DFT results

Compound, Symmetry, Case, Theory, Remark, Result, measured
CdInPS, "R3m, rhombohedral", -, HSE06, -, p-type Fermi surface complexity factor calculated with the HSE06 hybrid functional 1.2; HSE06 hole effective mass along the lightest direction 0.37 m₀; m_h* in the heaviest direction (HSE06) 2.24 m₀; HSE06 minimum direct VB1–VB2 splitting near the VBM 0.08 eV; assured N_v*K* for holes (HSE06) 1.2; assured hole density-of-states effective mass (HSE06) 0.57 m₀, -
Sr3Ni6Sb4As2, Immm, "(130) surface, slab: large", "BEEF-vdW, on RPBE's structures", -, BEEF-vdW carbon adsorption energy E_ads 2.62 eV, -
CuCdAlTe3, C2221, -, HSE06, -, theoretical minimum direct band gap 1.91 eV; theoretical E_g^SOC 1.67 eV, -
MgHf3N, "Pm-3m, cubic", -, r2SCAN, -, net spin moment 0.00 μB per atom, -
In7V8ReO32, "C2/m, monoclinic", -, r2SCAN, -, G-modulus 45 GPa; Young's modulus 117 GPa, -
Sr3CuGa2, "C2/c, monoclinic", (010) slab, r2SCAN, -, surface energy 0.41 J m⁻², -
Sc4Al2O, "I4/mmm, tetragonal", -, r2SCAN, -, density ρ 3.06 g/cc; energy relative to competing phases 119 meV atom⁻¹; cohesive energy of the solid 4.87 eV atom⁻¹; density of states at the Fermi level 0.17 per eV per atom, -
Cu13Ge2, "P-1, triclinic", (113) slab, r2SCAN, -, workfunction 4.82 eV, -
Tb2CuGe4O12, P-1, -, r2SCAN, -, bulk modulus B 103 GPa, -
Ir7Ga, "Fm-3m, cubic", -, r2SCAN, -, bulk modulus B 342 GPa, -
YPt2B, "P6_222, hexagonal", (20-23) slab, r2SCAN, -, surface energy 1.96 J m⁻², -
Ag2MgSiTe4, "I-42m, tetragonal", -, r²SCAN+rVV10, -, net spin moment 0.00 μB per atom, -
SrAl2Ge2, "P-3m1, trigonal", (10-11) slab, r2SCAN, -, workfunction 3.38 eV, -
LaNi2Si, "R-3m, rhombohedral", -, r2SCAN, -, cell volume per atom 17.3 Å³/atom, "volume = 17.63 Å³/atom (293 K, diffraction)"
Fe5Al2Si, "I4/mmm, tetragonal", -, r2SCAN, -, G-modulus 73 GPa; Young's modulus 188 GPa, -
K2ZnTiO4, "Pca2_1, orthorhombic", -, HSE06, -, heat of formation -2.26 eV atom⁻¹, -
Sr3Ga2O6, I4/mmm, -, r2SCAN, -, r2SCAN high-frequency relative permittivity 3.80, -
Bi2AsS2, "C2/m, monoclinic", -, HSE06, -, theoretical minimum direct band gap 0.68 eV, -
FeAl5, I4/mcm, -, r2SCAN, -, maximum local moment m_max 1.28 μB; magnetization 0.00 T; magnitude of the spin polarization at the Fermi level 0.00 %; energy change from FM to the most stable non-FM ordering -8 meV per magnetic atom, -
Rb3Mo2Cl9, "P6_3/mmc, hexagonal", -, r²SCAN+U+rVV10, -, bulk modulus B 18 GPa, -
Sc3MoN4, "I-43m, cubic", -, r2SCAN, -, bulk modulus B 237 GPa, -
MgZn4Te5, "I-4, tetragonal", -, r²SCAN+rVV10, -, density ρ 5.27 g/cc; energy relative to competing phases 10 meV atom⁻¹; cohesive energy of the solid 2.73 eV atom⁻¹, -
CuHg2BS4, "Pmn2_1, orthorhombic", -, r2SCAN, -, G-modulus 29 GPa; Young's modulus 76 GPa, -
fergusonite-type neodymium orthotantalate, -, -, HSE06, 4f levels left out, theoretical minimum direct band gap 5.83 eV, -
MgTe, F-43m, interstitial Fe, "the study of a defect (r²SCAN+rVV10, against HSE06's band edges)", -, "formation energy of the defect with the Fermi level at mid-gap, under growth conditions that favour it 2.24 eV; ΔE_f of the interstitial (E_F at mid-gap, μ of the pure element) 2.24 eV", -
In5SnSb3Te, "C222_1, orthorhombic", -, r²SCAN+rVV10, -, heat of formation -0.20 eV atom⁻¹, -
12R-Ba4ZrRu3O12, -, -, r2SCAN, the magnetic order is undecided, maximum local moment m_max 1.11 μB; magnetization 0.00 T, -
SmPt2Zn3, P6/mmm, -, r2SCAN, -, heat of formation -0.80 eV atom⁻¹, -
chromium monocarbide (CrC), "Fm-3m, cubic", -, PBEsol, -, density ρ 6.46 g/cc; energy relative to competing phases 251 meV atom⁻¹; density of states at the Fermi level 0.92 per eV per atom, -
Co2Ni7, "P-31m, trigonal", -, r2SCAN, -, G-modulus 108 GPa; Young's modulus 279 GPa, -
Cu2InBTe4, "I-4, tetragonal", -, derived from a search for surface states (r²SCAN), may differ on a face or cut of like energy, "semi-local surface gap normalised to the bulk value, E_g,surf/E_g,bulk 75 %", -
orthorhombic BiSbSe3, -, -, a fit to the RPA's screening (on r²SCAN's bands), -, reciprocal screening length 1.18 Å⁻¹, -